{"compound": "SrPt2GaGe", "space_group": "P4/nmm, no. 129", "system": "neutral platinum vacancy (4-fold site), 30-atom host supercell", "method": "DFT (r2SCAN)", "average outward displacement of the defect's nearest neighbors [angstrom]": -0.044, "maximum host-atom displacement Δr_max [angstrom]": 0.123}
{"compound": "CaBi2O4(0 0 1) surface", "space_group": "C2/m, no. 12", "system": "t_film = 18.3 Å", "method": "hybrid DFT (HSE06)", "E_vac − E_VBM [eV]": 6.27}
{"compound": "MgFe2", "space_group": "Fd-3m", "system": "Pb substituting for Mg, 1 in 8", "method": "SevenNet-l3i5 (machine-learned potential)", "substitution energy E_sub [eV]": 0.72}
{"compound": "V3Ru4Ni", "space_group": "I4/mmm, no. 139", "method": "SevenNet-l3i5 (machine-learned potential)", "remark": "without LO-TO splitting", "highest optical phonon frequency at Γ [1/cm]": 299}
{"compound": "L11 PtCu", "space_group": "R-3m", "system": "Pb substituting for Cu, 1 in 16", "method": "DFT-PBEsol", "N(E) within ~0.4 eV of EF [states/eV per atom]": 0.514}
{"compound": "Ni2AgCu5(1 1 0) surface", "space_group": "Pmm2, no. 25", "system": "t_film = 6.2 Å", "method": "DFT (r2SCAN)", "vacuum work function [eV]": 4.82}
{"compound": "Rb2PdH4", "space_group": "I4/mmm, no. 139", "method": "DFT-PBEsol", "formation energy per atom [eV atom⁻¹]": -0.31}
{"compound": "wolframite-type nickel(II) molybdate", "system": "tin-on-nickel substitution, on 1 of 4 sublattice sites", "method": "hybrid DFT (HSE06)", "remark": "not the ground state; doubtful", "calculated largest eigenvalue gap in the neighborhood of the Fermi level [eV]": 1.547, "calculated HOMO-LUMO gap [eV]": 0.561, "total magnetic moment per cell [Bohr magnetons]": 4, "largest local spin magnetic moment μ_spin [Bohr magnetons]": 1.697, "expt.": "undoped NiMoO4 (P2/c): band gap 1.7 eV (polycrystal, 295 K, optical reflectance edge)"}
{"compound": "wurtzite cadmium(II) telluride", "method": "hybrid DFT (HSE06)", "calculated largest eigenvalue gap in the neighborhood of the Fermi level [eV]": 1.611, "calculated HOMO-LUMO gap [eV]": 1.611, "expt.": "CdTe (wurtzite, P63mc): band gap 1.53 eV (nanostructure, micro-photoluminescence)"}
{"compound": "W2B3(0 1 0) surface", "space_group": "Imm2, no. 44", "system": "t_film = 12.3 Å", "method": "DFT (r2SCAN)", "calculated bandgap [eV]": 0.00}
{"compound": "BaLa2Zn3", "space_group": "P4/mmm, no. 123", "method": "HISS", "N(E) within ~0.2 eV of EF [states/eV per atom]": 0.599}
{"compound": "TaP", "space_group": "I41md", "system": "neutral N interstitial, 36-atom cell", "method": "hybrid DFT (HSE06)", "calculated HOMO-LUMO gap [eV]": 0.000}